DFT results

- orthorhombic In<sub>2</sub>Ga<sub>3</sub>BSb<sub>6</sub> (No. 25): PET-OMat-S (machine-learned potential) average volume per atom 29.7 Å3/atom
- PdGe (P213), on the lattice of CoGe: DFT (PBE) mean nearest-neighbour distance 2.474 Å, mean bond length between the Pd site and its 13 nearest neighbours 2.658 Å
- hP12-tungsten diboride, (10-10) in-plane biaxial strain of +1%: PET-MAD-S 1.6 (machine-learned potential) average volume per atom 9.2 Å3/atom [expt.: unstrained WB2 (P63/mmc): volume 8.91 Å³/atom (diffraction)]
- hexagonal Nb<sub>2</sub>RuCo<sub>3</sub> (No. 194): SCAN net magnetic moment μ 0.75 μB per atom
- cubic Cs3Sb (Fm-3m): HSE06@PBE calculated smallest direct gap 1.558 eV [expt.: Cs3Sb (alloy, Fd-3m): band gap 1.6 eV (300 K)]
- rhombohedral ordered K<sub>0.5</sub>Li<sub>0.5</sub>TaO<sub>3</sub> (No. 146): revPBE ΔH<sub>f</sub> -2.65 eV per atom
- tetragonal RbCuTe (No. 129), (001) in-plane biaxial strain of +1%: DFT (PBE) lowest zone-center optical phonon frequency (negative if imaginary) -28.68 1/cm
- W3MoSe8 (Imm2): GFN1-xTB (tight binding) average volume per atom 19.0 Å3/atom
- rhombohedral scandium aluminate (No. 148): SevenNet-0 (machine-learned potential) ΔH<sub>f</sub> -3.27 eV per atom
- rhombohedral Pb<sub>2</sub>SnHfO<sub>6</sub> (No. 160), -4.5% axial strain in the [11-20] direction: DFT (PBE) average volume per atom 14.2 Å3/atom
- PtNiSi2 (Pmc21): r2SCAN meta-GGA DOS near E<sub>F</sub> (about ±0.2 eV) 0.237 states/eV per atom
- MoP (P63/mmc): r2SCAN meta-GGA DOS at the Fermi level 0.428 states/eV per atom, average band velocity magnitude at E<sub>F</sub> 6.047 10⁵ m/s
- TaPb2CGe2 (P3m1): r2SCAN meta-GGA (remark: doubtful: it includes the strain energy of another functional's geometry) ΔH<sub>f</sub> 0.76 eV per atom
- orthorhombic ordered In<sub>0.5</sub>Al<sub>0.5</sub>As<sub>0.5</sub>Sb<sub>0.5</sub> (No. 25), in the unit cell of InGaAsSb: HSE06 hybrid DFT calculated smallest direct gap 0.643 eV
- monoclinic Cu<sub>2</sub>CdSnO<sub>4</sub> (No. 12): PBE+D3(BJ) calculated E<sub>g</sub> 0.00 eV
- trigonal Zr<sub>5</sub>TaC<sub>4</sub> (No. 156): DFT (PBE) average volume per atom 15.5 Å3/atom